Calculated properties

Y4Al2O, slab model of the (100) surface, ~11 Å thick, indexed on the ordered crystal's axes by DFT-PBEsol → cell parameter a 4.542 Å, b lattice parameter 15.78 Å, average nearest-neighbor distance 2.609 Å, distance between the outermost atomic planes 9.339 Å
SnGe15 (P-42m, #111), In_{Ge} center (site 1 of 6), 6.67% In-doped by DFT-r2SCAN → electronic density of states near the Fermi level (within about 0.4 eV) 0.146 states/eV per atom
Y2Au2In (P4/mbm), neutral Y interstitial, 30-atom cell, from the pure elements by GAM (remark: doubtful: it includes the strain energy of another functional's geometry) → defect formation enthalpy ΔHf 1.13 eV
Ta4Nb2VC7 (R3m), Sn substituting for Ta (site 3 of 4), 25% Sn by HISS → electronic density of states near the Fermi level (within about 0.4 eV) 0.205 states/eV per atom
CrS2 (R3m, #160), free-standing 2D crystal, N = 3 layers by DFT (LDA) → me* 0.88 m₀
V2Mo2Al3 (R-3m), (0001) surface, 18.4 Å film by DFT-r2SCAN → workfunction 4.39 eV
K2BeGeTe4 (I-4, #82), V_{Te}^{0} center, 32-atom cell, μi = μi(pure element) by MACE-MPA-0 (machine-learned potential) → defect formation enthalpy ΔHf 0.84 eV
Rb2OsF2Br4 (C2/m, #12), O_{F} center, substitution level 1/8 by DFT-HSE06 → cell parameter a 12.10 Å, b lattice parameter 7.663 Å, lattice constant c 7.492 Å, average nearest-neighbor distance at the doped site 1.707 Å, volume change per atom -0.051 %
In2Ga2AsSb3 (Amm2, #38), V_{Ga}^{0} center (next to 2 As and 2 Sb), 32-atom cell, μi = μi(pure element) by DFT-HSE06 (remark: doubtful: it includes the strain energy of another functional's geometry) → defect formation enthalpy ΔHf 3.07 eV
Bi2CuO4 (I4/mmm), (100) surface, 9.8 Å film by DFT-r2SCAN → average nearest-neighbor distance 2.092 Å, vertical distance between the film's topmost and bottommost nuclei 7.753 Å, minimum nearest-neighbour distance 1.823 Å
LaIr4Se8 (R-3m), P substituting for Se (site 1 of 2), 1 in 16 by DFT-r2SCAN → cell parameter a 7.579 Å, lattice constant c 18.68 Å, average bond length at the dopant site (3 nearest neighbors) 2.281 Å, volume change per atom 0.356 %
Tl2WCl4Br2 (C2/m, #12), (001) surface, 11.4 Å thick layer by MS0 → electronic density of states near the Fermi level (within about 0.2 eV) 1.155 states/eV per atom
wolframite-type MgMoO4 by DFT-HSE06 → calculated bandgap 4.09 eV; vs experiment: MgMoO4 (C2/m): band gap 4.97 eV (single crystal, optical absorption edge)
SrRh2Ga2 (I4/mmm, #139), (100) surface, 6.5 Å thick layer by DFT-r2SCAN → specific surface energy 1.42 J m-2
Sr4HfTiO8 (Cmmm) by WC → calculated bandgap 2.53 eV
Hf2PtS6 (C2/m) by MACE-MPA-0+D3(BJ) (machine-learned potential) → E_form -1.20 eV atom⁻¹
Ba7Bi3O2 (I4/mmm, #139), N_{i}^{0} center, 24-atom cell, μi = μi(pure element) by DFT-HSE06 (remark: doubtful: it includes the strain energy of another functional's geometry) → defect formation enthalpy ΔHf 0.24 eV
Ti3CoS6 (R-3, #148) by DFT-r2SCAN → atomic volume 16.5 Å^3/atom
Ca2LaFeO6 (R-3, #148), V_{O}^{0} center, 40 atoms per supercell by DFT-r2SCAN (remark: not the ground state; doubtful) → total spin moment ms of the cell 12 Bohr magnetons
Ti4AuZnC2 (P-6m2, #187), Sn_{Zn} center, substitution level 1/4 by DFT-r2SCAN → ΔE_sub -1.30 eV
BaGa3Al, (100) film, about 11 Å thick, with Sn for the outermost Al by DFT-r2SCAN → workfunction 3.70 eV
UNCl (P4/nmm, #129) by PBEsol+U+SOC → maximum site-projected spin moment 1.390 Bohr magnetons, largest absolute orbital contribution to an atom's magnetic moment 1.555 Bohr magnetons
CoS2O6F2 (P-3), neutral F vacancy, 33-atom cell by DFT-r2SCAN → total spin moment ms of the cell 10 Bohr magnetons, maximum site-projected spin moment 2.704 Bohr magnetons
MgScS2 (R-3m, #166) by DFT-PBEsol → E_form -1.68 eV atom⁻¹